Calculated properties

trigonal ZnSiN2 in P3m1, trigonal / PBE+D3(BJ) / calculated smallest valence-to-conduction band gap at the same k-point 0.972 eV
tetragonal NbTa2VC4 in P4/mmm, tetragonal / PBEsol / ΔHf -0.59 eV/atom
ZB InP / PBEsol / atomic volume 25.3 Å³/atom; vs measured: volume 25.03 Å³/atom (diffraction)
NbRu2Al in Fm-3m, at 3 GPa / PET-OMAD-S (machine-learned potential) / polycrystalline shear modulus in the Voigt-Reuss-Hill approximation 130.2 GPa / Young's modulus E in the Hill approximation 331.4 GPa / elastic stiffness c11 419.7 GPa / elastic stiffness c12 154.4 GPa / elastic stiffness c44 128.6 GPa / Poisson's ratio (Voigt–Reuss–Hill average) 0.273
rock-salt InN in Fm-3m / PBEsol / polycrystalline shear modulus in the Voigt-Reuss-Hill approximation 104.7 GPa / Young's modulus E in the Hill approximation 262.8 GPa / elastic stiffness c11 287.6 GPa / elastic stiffness c12 124.6 GPa / elastic stiffness c44 123.8 GPa / largest normal-mode wavenumber at the simulation cell's Brillouin-zone center 479.0 1/cm
WC-type TaN, +2.25% [1-100] uniaxial strain / r2SCAN (remark: without LO-TO splitting) / maximum zone-center phonon frequency (no LO-TO splitting) 538 1/cm
breithauptite (NiSb) in P6_3/mmc, hexagonal, -1.5% [0001] uniaxial strain / PBEsol / average lateral strain 0.470 %
tetragonal YTaO4 in I4_1/amd, tetragonal / PBE / bulk modulus 127 GPa
trigonal GaAl2N3 in P3m1, trigonal, -1% (0001) biaxial strain / rSCAN / ΔE vs. the undeformed cell 3.510 meV/atom / half-trace of the in-plane stress tensor (compression negative) -5.187 GPa
rhombohedral Sr2N in R-3m, rhombohedral, lattice parameters set to Ca2N values / PBEsol / basal-plane ρλ 22.23 10⁻¹⁶ Ω m² / c-axis resistivity–mean free path product 75.94 10⁻¹⁶ Ω m²
cubic Li2O in Fm-3m, cubic, at 3 GPa / PBEsol (remark: without LO-TO splitting) / maximum zone-center phonon frequency (no LO-TO splitting) 557 1/cm; vs measured: Li2O (antifluorite, Fm-3m) at ambient pressure: highest zone-centre phonon 520 cm⁻¹ (powder, Raman spectroscopy)
hexagonal BaAlGa in P-6m2, hexagonal / PBE / atomic volume 30.5 Å³/atom